crystal & space group & theory & formation energy [eV per atom] & expt. \\
\hline
rock salt LuSe & Fm-3m & r2SCAN & -1.76 & - \\
TlMnCl4 & P-1 & r2SCAN & -1.31 & - \\
Mn5Si3 & P63/mcm & PBE & -0.32 & formation enthalpy = -48 kcal/mol (D88, 298 K) \\
C15 ZrCo2 & Fd-3m & r2SCAN & -0.21 & formation enthalpy = -107 kJ/mol (298 K, direct synthesis calorimetry) \\
Au4Pd3Tb & R-3m & r2SCAN & -0.44 & - \\
Os4RuCoRe2 & Amm2 & r2SCAN & -0.04 & - \\
TeSe & P1 & r2SCAN+rVV10 & -0.01 & - \\
Ag2HgC4N4 & P1 & r2SCAN+rVV10 & 0.57 & - \\